Simulation summary

Within DFT-PBE, Sn6GePb9 in R3m, #160 is found to have a heat of formation of 0.2 eV per atom.
Within DFT (r2SCAN), Ga2AlScO6 in R3, #146 (remark: doubtful: it includes the strain energy of another functional's geometry) is found to have a heat of formation of -2.8 eV per atom.
Within PBE+D3, Zn3Hg3SeTe5 in P3m1, #156 (+0.5% biaxial strain in the (0001) plane) is found to have a calculated band gap Eg of 0.0 eV.
MgSiO3 in R3c, #161 (-0.8% uniaxial strain along [1-100]) was studied in MACE-MPA-0 (machine-learned potential), where its E_strain equals 0.644 meV atom⁻¹ and its axial stress under uniaxial loading (tensile positive) equals -3.014 GPa.
TiNbGe4 in F222 (at 20 GPa) was studied in DFT (r2SCAN), where its DOS within ~0.2 eV of EF equals 0.253 states/eV per atom.
Within DFT-PBE, TiPbO3 in I4/mcm, #140 is found to have a total energy with respect to the Pm-3m structure of -0.66 meV atom⁻¹.
Within SevenNet-l3i5 (machine-learned potential), SnAl2SrO6 in P4/mmm, #123 is found to have a minimum optical phonon frequency ω_min at the Γ point (imaginary modes negative) of -229.4 cm-1.
cubic perovskite HgCsF3 in Pm-3m, #221 (+2.4% biaxial strain in the (001) plane, other dimensions held) was studied in DFT-PBEsol (remark: without LO-TO splitting), where its highest optical phonon frequency at Γ equals 348 cm-1.
Within SCAN, Pd3La in Pm-3m, #221 (on the lattice of ScPd3) is found to have a DOS within ~0.2 eV of EF of 0.189 states/eV per atom and an avg. Fermi velocity vF of 8.887 10⁵ m/s.
cubic double perovskite TaPb2ScO6 was studied in DFT-PBE, where its calculated minimum direct band gap equals 2.604 eV.
HAuO2 in Pmn21, #31 was studied in MACE-MPA-0 (machine-learned potential) (remark: doubtful: it relaxed to a cell whose proportions differ from the given one's by over 8%), where its minimum optical phonon frequency ω_min at the Γ point (imaginary modes negative) equals 15.94 cm-1.
vacancy-ordered double perovskite SnCs2Cl6 (+2.4% biaxial strain in the (001) plane) was studied in WC, where its calculated minimum direct band gap equals 2.667 eV. In experiments on unstrained SnCs2Cl6 (vacancy-ordered double perovskite, Fm-3m), the band gap is 3.9 eV.
GeSi3C3Sn in Pm was studied in PBE+D3(BJ) (remark: doubtful: it includes the strain energy of another functional's geometry), where its heat of formation equals 0.2 eV per atom.
Within DFT-PBE, InCu7O4 in P2/m (-1.5% biaxial strain in the (100) plane) is found to have an average volume per atom of 15 A^3/atom.
Within DFT (r2SCAN), ZnHgSe2 in P3m1, #156 (at 1.5 GPa) is found to have a lattice parameter a of 4.129 Å, a unit-cell parameter c of 27.53 Å, a mass density of 6.928 g/cm^3, an average nearest-neighbor distance of 2.500 Å, a shortest bond length from Hg to its first coordination sphere of 2.611 Å and a first-shell Hg bond distance (max.) of 2.630 Å.
GeSiCSn in Cm, #8 (at 10 GPa) was studied in DFT-PBEsol, where its average volume per atom equals 16 A^3/atom.
SnTiSr2O6 in Fm-3m, #225 (at 1.5 GPa) was studied in DFT-PBE, where its average volume per atom equals 13 A^3/atom.
ZrAl2SrO6 in Imm2, #44 (on the lattice of BaAl2ZrO6) was studied in DFT-PBE, where its calculated band gap Eg equals 3.5 eV.
Within DFT-PBE, AgScO2 in P63/mmc, #194 is found to have a minimum optical phonon frequency ω_min at the Γ point (imaginary modes negative) of 41.40 cm-1, an average ε∞ of 5.839, a static refractive index n(0) averaged over directions of 2.416 and a birefringence Δn (ne − no) of -0.087.
cubic perovskite SnPbO3 was studied in DFT (LDA), where its calculated minimum direct band gap equals 2.789 eV. Measurements on SnPbO3 (Fd-3m) find a band gap of 2.8 eV (powder, UV-vis diffuse reflectance).
Within DFT-PBE, Al2NiLi in Fm-3m, #225 is found to have a DOS within ~0.2 eV of EF of 0.255 states/eV per atom and an avg. Fermi velocity vF of 9.169 10⁵ m/s.
Within HSE06@PBE, BaCaF2Cl2 in R-3m (at 1 GPa) is found to have a calculated band gap Eg of 5.3 eV.
Within MACE-MPA-0 (machine-learned potential), Mo3Pd in Pm-3m is found to have a Hill-averaged shear modulus GH of 55.82 GPa, a Hill-averaged Young's modulus of 155.3 GPa, an elastic stiffness constant C11 of 277.9 GPa, an elastic stiffness constant C12 of 216.4 GPa, an elastic stiffness constant C44 of 83.12 GPa and a VRH Poisson's ratio of 0.391.
hcp Li was studied in DFT-PBEsol, where its average volume per atom equals 20 A^3/atom. Experiment gives it a volume of 21.34 Å³/atom (78 K, diffraction).